Simulation summary

DFT (PBEsol) run on titanium monosilicide (TiSi), (100)-oriented slab, approximately 10 Å thick, with C on the outermost Si sites finished: work function Φ = 2.95 eV
DFT (PBE) run on CoCuGaAs (space group Pmn21) finished: volume per atom = 14.2 Å^3/atom
DFT (PBEsol) run on MgCu2O3 (space group Pmmn), (100)-oriented surface, film thickness 6.0 Å finished: work function Φ = 4.48 eV
DFT (PBEsol) run on AgTa2Sb3 (space group P-4m2), neutral Sb vacancy (8-fold site), 24-atom cell finished: D(E) averaged from about 0.4 eV below to about 0.4 eV above E_F = 0.654 states/eV per atom
RPBE run on Cd4Se3Te (space group P3m1), I substituting for Se (site 1 of 3), under +2.4% of biaxial strain in the (0001) plane, 1 in 12 (remark: doubtful: it includes the strain energy of another functional's geometry) finished: energy of substitution = 0.70 eV
DFT (PBEsol) run on In2TeS, atomically thin sheet finished: ionization potential = 5.30 eV
DFT (PBE) run on TaW (space group Cmmm), (100)-oriented surface, film thickness 6.5 Å finished: work function Φ = 4.02 eV
PBE+D3(BJ) run on WMoTe4 (space group Cm), atomically thin sheet, 1-layer slab finished: calculated band gap E_g = 1.16 eV
DFT (PBEsol) run on Pb3Si2GeC6 (space group P31m) finished: effective mass of electrons = 0.13 mₑ
r2SCAN meta-GGA run on α-quartz germanium dioxide finished: volume per atom = 13.6 Å^3/atom [lab value: volume 13.54 Å³/atom (298 K, diffraction)]
DFT (PBE) run on α-iron, Li substitutional (Li_Fe), 12.5% Li-doped finished: total spin magnetic moment of the cell = 15.55 μ_B, largest single-site spin moment (m_max) = 2.381 μ_B
r2SCAN+D3(BJ) run on gold (Au) (space group Fm-3m), (111)-oriented surface, film thickness 4.7 Å finished: work function Φ = 5.46 eV [lab value: work function 5.49 eV (fcc, (111) face, 78 K, STS dz/dV)]
rev-vdW-DF2 run on NbMo (space group Cmmm), neutral vacancy on the Nb sublattice (V_Nb), Mo-rich limit, 32-atom supercell (remark: doubtful: it includes the strain energy of another functional's geometry) finished: defect formation enthalpy ΔH_f = 3.52 eV
HSE06 hybrid DFT run on Sc3GaN4 (space group I4/mmm), (100)-oriented surface, film thickness 6.7 Å finished: ionization potential = 4.42 eV
r2SCAN+D3(BJ) run on Zn2PBr (space group P3m1) finished: calculated lowest direct bandgap = 0.237 eV
HSE06 hybrid DFT run on zinc-blende gallium antimonide, (110)-oriented surface, film thickness 17.1 Å finished: ionization potential = 4.83 eV [lab value: ionisation energy 4.76 eV (single crystal, (110) face, photoelectric threshold)]
HSE06 hybrid DFT run on theta-alumina, (001)-oriented surface, film thickness 10.9 Å finished: calculated band gap E_g = 4.48 eV [lab value: bulk Al2O3 (θ, C2/m): band gap 7.4 eV]
HSEsol run on In3GaN4 (space group Cm), (010)-oriented surface, film thickness 8.6 Å finished: calculated band gap E_g = 1.48 eV
r2SCAN meta-GGA run on Na6ZnSn2 (space group C2/m), (010)-oriented surface, film thickness 5.4 Å finished: D(E) averaged from about 0.2 eV below to about 0.2 eV above E_F = 0.155 states/eV per atom
rVV10 run on ThTe2I2 (space group C2/m), atomically thin sheet, 2-layer-thick film finished: electron affinity = 4.60 eV
DFT (PBE) run on BaZrAl4Ge4 (space group P2/m) finished: D(E) averaged from about 0.4 eV below to about 0.4 eV above E_F = 0.386 states/eV per atom
HSE06@PBE run on HfSn2Se6 (space group C2/m), atomically thin sheet, 1-layer slab finished: electron affinity = 5.30 eV
r2SCAN meta-GGA run on SnGe (space group R-3m), (11-20)-oriented surface, 4.4 Å slab, dangling bonds saturated with H finished: ionization potential = 5.14 eV
DFT (PBE) run on CdZn3S4 (space group P3m1), neutral Zn vacancy (site 2 of 3), 32-atom cell, from the pure elements (remark: doubtful: it includes the strain energy of another functional's geometry) finished: defect formation enthalpy ΔH_f = 3.77 eV